DFT results

## SnPb2SiCGe3 (space group Amm2)
DFT-PBEsol results
mean atomic volume: 24.5 Å3/atom

## cubic argentous oxide (space group Pn-3m)
PBE+U results
mean atomic volume: 18.9 Å3/atom
observed: volume = 17.50 Å³/atom (diffraction)

## ZnCdBe₂Te₂Se₂ (space group Cm)
PET-OMat-S (machine-learned potential) results
mean atomic volume: 24.4 Å3/atom

## copper indium tungsten oxide CuInW₂O₈ (space group C2/c)
DFT-PBE results
mean atomic volume: 12.0 Å3/atom
observed: volume = 11.68 Å³/atom (diffraction)

## SeS₃ (space group Im-3m)
PET-OMat-S (machine-learned potential) results
mean atomic volume: 18.7 Å3/atom

## Hf2CN (space group P4/mmm)
DFT (LDA) results
mean atomic volume: 11.6 Å3/atom

## HfNb2VC4 (space group R3m)
DFT-r2SCAN results
mean atomic volume: 11.0 Å3/atom

## Ag (space group Fm-3m)
PET-MAD-S 1.6 (machine-learned potential) results
mean atomic volume: 17.5 Å3/atom
observed: volume = 17.05 Å³/atom (293 K, diffraction)

## tungsten digermanide (WGe₂) (space group I4/mmm)
DFT-PBEsol results
mean atomic volume: 14.9 Å3/atom

## Zr₄C₃N (space group Pm-3m)
rev-vdW-DF2 results
mean atomic volume: 12.7 Å3/atom

## Cd2NF (space group R-3m)
PET-MAD-S 1.6 (machine-learned potential) results
mean atomic volume: 14.4 Å3/atom

## scandium manganese nickel phosphide ScMnNi₂P₂ (space group Pmc2₁)
PET-OMat-S (machine-learned potential) results
mean atomic volume: 12.9 Å3/atom

## indium(I) chloride (InCl) (space group Cmcm)
PET-MAD-S 1.6 (machine-learned potential) results
mean atomic volume: 29.2 Å3/atom
observed: InCl (P213): volume = 29.56 Å³/atom (diffraction)

## Si5Ge3 (space group P-43m)
DFT-PBEsol results
mean atomic volume: 21.1 Å3/atom

## Cd3STe2 (space group Cm)
DFT-PBE results
mean atomic volume: 32.6 Å3/atom

## β-nickel monosulfide
DFT-PBEsol results
mean atomic volume: 13.2 Å3/atom
observed: volume = 14.02 Å³/atom (diffraction)